{"compound": "quartz-type beryllium fluoride", "space_group": "P3121", "method": "HSE06@PBE", "computed minimum direct band gap [eV]": 10.61}
{"compound": "A15 AuV3", "space_group": "Pm-3n", "method": "PBEsol", "atomic volume [Å³/atom]": 13.9, "measured": "AuV3 (Pm-3m): volume 15.57 Å³/atom (diffraction)"}
{"compound": "GaN (gallium(III) nitride)", "system": "biaxial ε∥ = +2.4%, (11-20) plane", "method": "GLLB-SC", "computed minimum direct band gap [eV]": 2.342, "measured": "unstrained GaN (wurtzite, P63mc): band gap 3.42 eV (300 K)"}
{"compound": "orthorhombic FeTaO4 (iron(III) tantalate)", "space_group": "F222", "method": "r2SCAN+rVV10", "maximum local spin moment [Bohr magnetons]": 3.998, "measured": "FeTaO4 (P42/mnm): ordered moment 2.96 μB (for Fe, 77 K)"}
{"compound": "orthorhombic PtSi2Zr", "space_group": "Pmn21", "system": "biaxial ε∥ = +1.5%, (001) plane", "method": "MACE-MPA-0 (machine-learned potential)", "atomic volume [Å³/atom]": 15.9}
{"compound": "sphalerite (zinc(II) sulfide)", "system": "shear strain of +2.25% between the [001] and [110] directions", "method": "PBEsol", "remark": "without LO-TO splitting", "highest optical phonon frequency at Γ [cm-1]": 282, "measured": "unstrained ZnS (F-43m): highest zone-centre phonon 278 cm⁻¹ (at 16 K, by Raman scattering)"}
{"compound": "tetragonal PdAs2 (palladium diarsenide)", "space_group": "I4/mmm", "system": "under biaxial strain of +2.4% in the (001) plane, other dimensions fixed", "method": "vdW-DF-cx", "remark": "without LO-TO splitting", "highest optical phonon frequency at Γ [cm-1]": 142}
{"compound": "3R-tungsten disulphide", "space_group": "R3m", "system": "shear strain of +2.4% between the [1-100] and [0001] directions", "method": "GFN1-xTB (tight binding)", "remark": "without LO-TO splitting", "highest optical phonon frequency at Γ [cm-1]": 445, "measured": "WS2 (P63/mmc): highest zone-centre phonon 438 cm⁻¹ (at 300 K, by infrared reflectance, on a pressed pellet)"}
{"compound": "monoclinic H2KO3PTe", "space_group": "Cm", "method": "r2SCAN", "electron effective mass [m_e]": 0.68}
{"compound": "Pb2HgSn2Te5", "space_group": "P4mm", "system": "-1% biaxial strain in the (001) plane", "method": "LDA", "remark": "doubtful: the k-mesh, or the interpolation on it, may be too coarse", "DOS within ~0.2 eV of EF [states/eV per atom]": 0.316}
{"compound": "tetragonal AlBi4CdSr2", "space_group": "I-4m2", "method": "PET-OMAD-S (machine-learned potential)", "elastic stiffness coefficient c44 [GPa]": 20.92}
{"compound": "tetragonal O6Pb2SnZr", "space_group": "P4mm", "system": "keeping the Pb2ZrTiO6 lattice", "method": "PBEsol", "electron effective mass [m_e]": 0.35}
{"compound": "beta-NbRu", "method": "rSCAN", "atomic volume [Å³/atom]": 15.7, "measured": "volume 16.14 Å³/atom (diffraction)"}
{"compound": "rhombohedral CNNb2", "space_group": "R-3m", "system": "under biaxial strain of -2.25% in the (0001) plane, other dimensions fixed", "method": "PBEsol", "remark": "doubtful", "E(ε) − E(0) [meV per atom]": 27.05}
{"compound": "C15 Bi2Rb", "method": "PET-OMAD-S (machine-learned potential)", "Hill-averaged shear modulus GH [GPa]": 12.35, "Hill Young's modulus EH [GPa]": 32.63, "elastic stiffness coefficient c11 [GPa]": 45.85, "elastic stiffness coefficient c12 [GPa]": 22.59, "elastic stiffness coefficient c44 [GPa]": 12.86, "Hill-averaged Poisson ratio": 0.321}
{"compound": "InB2Sb2As", "space_group": "Imm2", "method": "PBEsol", "atomic volume [Å³/atom]": 20.7}
{"compound": "hexagonal ordered W0.25Mo0.75S2", "space_group": "P-6m2", "system": "biaxial ε∥ = -0.8%, (0001) plane", "method": "HSE06@PBE", "computed minimum direct band gap [eV]": 2.192}
{"compound": "orthorhombic As2Ga4NP", "space_group": "Pmm2", "method": "PET-OMat-S (machine-learned potential)", "remark": "doubtful: it includes the strain energy of another functional's geometry", "formation enthalpy [eV/atom]": 0.26}
{"compound": "rhombohedral GaInNSb", "space_group": "R3m", "system": "under biaxial strain of +2.4% in the (10-10) plane, other dimensions fixed", "method": "SevenNet-l3i5 (machine-learned potential)", "E(ε) − E(0) [meV per atom]": 10.39, "mean in-plane stress σ∥ (positive = tensile) [GPa]": 2.902}
{"compound": "tetragonal ordered Zr0.5Ti0.5Se2", "space_group": "P-4m2", "method": "PBE", "volumetric mass density [g cm⁻³]": 5.482, "average nearest-neighbor distance [Å]": 2.642, "a-axis length [Å]": 4.562, "lattice parameter c [Å]": 6.621, "average distance from the Se site to its 2 nearest neighbors [Å]": 2.642}
{"compound": "tetragonal HgPb4Pt", "space_group": "I422", "method": "revPBE", "DOS within ~0.2 eV of EF [states/eV per atom]": 0.411}
{"compound": "Al7As4Sb3", "space_group": "R3m", "system": "-3% biaxial strain in the (0001) plane", "method": "PBE", "electron effective mass [m_e]": 0.33}
{"compound": "rock-salt vanadium monocarbide", "space_group": "Fm-3m", "system": "biaxial ε∥ = +2%, (001) plane", "method": "PET-OMat-S (machine-learned potential)", "frequency of the lowest Γ-point optical mode (negative values denote imaginary frequencies) [cm-1]": 502.3}
{"compound": "monoclinic GaPRu2", "space_group": "P21", "method": "PBEsol", "shortest bond length from Ru to its first coordination sphere [Å]": 2.299, "maximum distance from Ru to its first-shell neighbors [Å]": 2.527}
{"compound": "monoclinic ordered In0.25Al0.75As", "space_group": "Pm", "method": "PBE+D3(BJ)", "computed E_gap [eV]": 1.21}
{"compound": "tetragonal ordered AlSb0.25As0.5P0.25", "space_group": "P-42m", "system": "keeping the Ga4SbAs2P lattice", "method": "revPBE", "electron effective mass [m_e]": 0.17}
{"compound": "tetragonal Al2NiRu", "space_group": "P4/mmm", "system": "+0.8% uniaxial deformation along [001]", "method": "PBE", "frequency of the lowest Γ-point optical mode (negative values denote imaginary frequencies) [cm-1]": 158.0}
{"compound": "monoclinic NaO4Zn", "space_group": "P2/m", "system": "+1.5% uniaxial deformation along [010]", "method": "PBEsol", "DOS within ~0.2 eV of EF [states/eV per atom]": 0.770, "E(ε) − E(0) [meV per atom]": 0.580, "longitudinal stress in uniaxial tension (+) or compression (−) [GPa]": 1.080}
{"compound": "tetragonal BaLi2Se4Sn", "space_group": "P-42c", "method": "PBE", "volumetric mass density [g cm⁻³]": 4.225, "average nearest-neighbor distance [Å]": 2.643, "a-axis length [Å]": 6.982, "lattice parameter c [Å]": 9.446}
{"compound": "D022 tantalum trialuminide", "space_group": "I4/mmm", "method": "rSCAN", "computed E_gap [eV]": 0.00, "measured": "band gap 0 eV (metallic, no gap)"}
{"compound": "WMoNi2", "space_group": "Pmm2", "system": "+1.6% biaxial strain in the (100) plane, other dimensions held", "method": "PBEsol", "average nearest-neighbor distance [Å]": 2.612, "shortest bond length from W to its first coordination sphere [Å]": 2.618, "maximum distance from W to its first-shell neighbors [Å]": 2.750}
{"compound": "cubic GaNb3", "space_group": "Pm-3n", "system": "keeping the V3Ga lattice", "method": "PBE", "computed E_gap [eV]": 0.00, "measured": "unstrained GaNb3 (phase not stated): band gap 0 eV (a metal, no gap)"}